Computed values

HfZr5Si3 (Amm2)
functional: TM
ΔE_f: -0.84 eV per atom

Ti4RuFe3 (P4/mmm, #123)
functional: PBEsol
remark: without LO-TO splitting
ω_max(Γ): 387 cm^-1

SnHgS2 (P-1), (100) surface, 3.7 Å film
functional: HISS
density of electronic states g(E) within roughly 0.2 eV on either side of the Fermi level: 0.151 states/eV per atom

ZnSe (Cmc21, #36)
functional: Stillinger-Weber (force field)
V/N: 22.8 A^3/atom
lab value: ZnSe (F-43m): volume 22.55 Å³/atom (diffraction)